DFT results

formula & space group & system & theory & remark & result & experimental value \\
\hline
ordered CdS$_{0.5}$Se$_{0.5}$ & P3m1 & In dopant on a Cd site (next to 3 S and 1 Se), 1 in 18 & DFT (PBE) & - & lattice constant a 4.306 Å; lattice constant c 7.025 Å; mean distance from the doped site to its 4 nearest neighbours 2.649 Å; change in volume per atom 1.011 % & - \\
In$_6$Ga$_2$Se$_6$TeS & - & 2D slab & r2SCAN meta-GGA & doubtful & ionization energy 6.02 eV & - \\
Bi$_4$SeS$_3$I$_4$ & Pm & - & DFT (PBEsol) & doubtful: the cell and its end members may not have kept one structure & energy of mixing from BiSI and BiSeI in the Pnma structure 1.528 meV/atom & - \\
rutile VO2 & P42/mnm & (001) surface, 5.6 Å film & MACE-MPA-0 (machine-learned potential) & - & surface energy 1.13 J/m2 & - \\
Rh$_2$CoNiTi$_2$Al$_2$ & Cmmm & - & PET-OMat-S (machine-learned potential) & - & energy of formation -0.70 eV/atom & - \\
rhombohedral B$_4$C & - & neutral B vacancy (next to 6 B), 30-atom cell & r2SCAN meta-GGA & - & calculated gap between filled and empty levels 0.000 eV & - \\
Ga₄TeSeS₂ & - & nanosheet & PBE0+D3(BJ)-ATM & doubtful & electron affinity 3.28 eV & - \\
orthorhombic PtSi(001) & - & 11.8 Å film & r2SCAN meta-GGA & - & density of states within about 0.2 eV of the Fermi level 0.251 states/eV per atom & - \\
half-Heusler LiZnN(110) & - & 8.6 Å film & PBE+D3(BJ) & - & electron affinity 3.19 eV & - \\
SrPdZnSi$_2$(100) & I-4m2 & 4.3 Å film & DFT (PBE) & - & density of states within about 0.2 eV of the Fermi level 0.450 states/eV per atom & - \\
In & - & (0001)-oriented slab, about 14 Å thick, with Cu for the outermost In & DFT (PBE) & doubtful & density of states within about 0.2 eV of the Fermi level 0.382 states/eV per atom & - \\
4Hb-TaSe$_2$ & P6$_3$/mmc & 2D slab, 1 layer & DFT-LDA & doubtful: it includes the strain energy of another functional's geometry & energy of formation -0.75 eV/atom & - \\
BN & - & 2D slab & PBE0+D4 & - & ionization energy 6.97 eV & - \\
AlN(110) & F-43m & 10.8 Å film & MEAM (force field) & - & surface energy 1.80 J/m2 & - \\
YScAl2O6 & R3 & - & MACE-MPA-0+D3(BJ) (machine-learned potential) & - & bulk modulus 180 GPa & - \\
AlSb & F-43m & (110) surface, 8.7 Å film & HSE06 hybrid DFT & - & electron affinity 3.91 eV & electron affinity 3.6 eV (single crystal, (110) face, 300 K) \\
ordered GaTe$_{0.5}$Se$_{0.5}$ & - & neutral Se vacancy in a sheet, 36-atom cell, from the pure elements & DFT (PBE) & - & defect formation energy 3.08 eV & - \\
diamond cubic Si(001) & - & 12.2 Å film, hydrogen-capped & DFT (PBEsol) & - & electron affinity 3.97 eV & - \\
ZrO$_2$(100) & C2/m & 6.3 Å film & r2SCAN meta-GGA & - & electron affinity 3.02 eV & ZrO2 (phase not stated): electron affinity 2.07 eV \\
PdPtSn8 & C222 & - & DFT (PBEsol) & - & volume 23.5 Å³/atom & - \\
Pb6TeSe2S3 & C2/m & - & PET-OMAD-S (machine-learned potential) & - & energy of formation -0.50 eV/atom & - \\
LuPtIn & P-62m & - & r2SCAN meta-GGA & - & volume 20.8 Å³/atom & - \\
MoAl$_{12}$ & Im-3 & neutral antisite Mo on the Al sublattice, 26-atom cell, Mo-rich & DFT-LDA & doubtful: it includes the strain energy of another functional's geometry & defect formation energy 0.57 eV & - \\
ThGeSe & I4/mmm & neutral Se vacancy, 30-atom cell, from the pure elements & rev-vdW-DF2 & doubtful: it includes the strain energy of another functional's geometry & defect formation energy 4.28 eV & - \\
Cu2Sb-type MnAlGe(100) & P4/nmm & 9.6 Å film & DFT-LDA & - & density of states within about 0.2 eV of the Fermi level 0.550 states/eV per atom; spin polarisation near the Fermi level -15.48 %; largest spin moment on one atom 3.033 μB & - \\
HfZr$_2$N$_3$(001) & Immm & 19.3 Å film & DFT (PBEsol) & - & density of states within about 0.2 eV of the Fermi level 0.389 states/eV per atom & - \\
ZrN & P6$_3$/mmc & - & PET-OMat-S (machine-learned potential) & - & volume 12.1 Å³/atom & ZrN (Fm-3m): volume 11.99 Å³/atom (diffraction) \\
ordered W$_{0.5}$Mo$_{0.5}$N & P3m1 & - & SevenNet-l3i5 (machine-learned potential) & - & volume 10.4 Å³/atom & - \\
Ti2CTe2 & I4/mmm & sheet, 3 layers & rev-vdW-DF2 & - & density of states within about 0.2 eV of the Fermi level 0.807 states/eV per atom & - \\
K2AgBi & Cmcm & - & DFT (PBE) & - & bulk modulus 16 GPa & - \\
GeSb$_2$Se$_2$Te$_2$ & - & 2D slab & DFT (PBE) & doubtful & ionization energy 5.83 eV & - \\
portlandite CaH$_2$O$_2$ & - & 2D slab, 2 layers & DFT-LDA & - & ionization energy 5.10 eV & - \\